Calculated properties

Task: estimate the r2SCAN+U result for MgNi2F6 in P42/mnm.
Answer: shear modulus 47 GPa and Young's modulus 125 GPa

Task: estimate the r²SCAN result for Zr₅N₂ in C2/c, #15.
Answer: magnetic moment 0.0 μB/atom

Task: estimate the r²SCAN result for H-LaBO₃ in P2₁/m, #11.
Answer: lattice thermal conductivity in its best direction at 300 K by the Boltzmann equation in r2SCAN 3.16 W/(m K)

Q: What does r²SCAN give for NaGe2N3 in Cmc21?
A: The lattice thermal conductivity along a at 300 K by the Boltzmann equation in r2SCAN is 24.99 W/(m K), the lattice thermal conductivity along b at 300 K by the Boltzmann equation in r2SCAN is 31.49 W/(m K), the lattice thermal conductivity along c at 300 K by the Boltzmann equation in r2SCAN is 32.78 W/(m K), the free path beyond which half of the heat is carried at 300 K by the Boltzmann equation in r2SCAN is 171.0 nm, the mean lattice thermal conductivity with one isotope of each element at 300 K by the Boltzmann equation in r2SCAN is 30.59 W/(m K) and the share of the heat-carrying phonons' scattering that is by four-phonon collisions at 300 K by the Boltzmann equation in r2SCAN is 6.2 %.

Task: estimate the PBEsol, quasi-harmonic to first order result for Hf₃SnO₈ in P1, #1.
Answer: mean linear thermal expansion at 300 K by PBEsol 5.2 10⁻⁶/K, mean linear thermal expansion from 300 to 1000 K by PBEsol 6.4 10⁻⁶/K, mean Grüneisen parameter at 300 K by PBEsol 1.17, thermal pressure coefficient at 300 K by PBEsol 3.19 MPa/K, thermal expansion along a at 300 K by PBEsol 4.1 10⁻⁶/K and thermal expansion along b at 300 K by PBEsol 1.3 10⁻⁶/K
In experiments on Hf3SnO8 (alloy, Pbcn), the linear thermal expansion coefficient is 4 10⁻⁶/K (303 to 1073 K, approximate mean over 30 to 800 degC).

Task: estimate the Boltzmann equation in r2SCAN result for MgHgS₂ in P4̄m2, #115.
Answer: share of the lattice thermal conductivity that is tunnelling between modes at 300 K by the Boltzmann equation in r2SCAN 4.06 %, ratio of the lattice thermal conductivity in r2SCAN at 300 K in the best direction to that in the worst 2.21, lattice thermal conductivity in r2SCAN at 300 K in the worst direction 1.39 W/(m K), mean width of the phonons, as a share of their frequency, in r2SCAN at 300 K 4.1 % and mean lattice thermal conductivity at 300 K by the Boltzmann equation in r2SCAN 2.51 W/(m K)

Q: What does HSE06 give for In₂GeSe in I4̄2d, #122?
A: The computed least direct gap is 0.39 eV, the computed band gap with spin-orbit coupling is 0.30 eV, the density is 5.33 g/cm³ and the energy above competing phases is 20 meV/atom.

Task: estimate the G0W0 from PBEsol result for Ti₅Tc₃ in P4/mmm, #123 (start: PBEsol).
Answer: lifetime of electrons at 2 eV by G0W0 from PBEsol 7.4 fs, inelastic mean free path of electrons at 2 eV by G0W0 from PBEsol 1.5 nm, lifetime of holes at 2 eV by G0W0 from PBEsol 4.3 fs, inelastic mean free path of holes at 2 eV by G0W0 from PBEsol 0.8 nm and inelastic mean free path of electrons at 5 eV by G0W0 from PBEsol 0.7 nm

Q: What does r2SCAN+rVV10 with the gap of HSE06, with independent particles give for MgZn₂S₃ in Cmc2₁, #36?
A: The highest principal long-wave refractive index is 2.19 and the energy of the single oscillator that stands for its dispersion is 7.5 eV.

Task: estimate the r²SCAN result for Cu2MnTe3 in Imm2.
Answer: shear modulus 9 GPa and Young's modulus 26 GPa

Q: What does r2SCAN+rVV10, with independent particles give for TiNb2C3 in P-3m1?
A: The film's extinction coefficient k at 248 nm is 2.36 and the film's refractive index n at 248 nm is 2.45.

Task: estimate the r²SCAN result for thortveitite-type Ca2As2O7 in C2/m.
Answer: volume 14 Å³/atom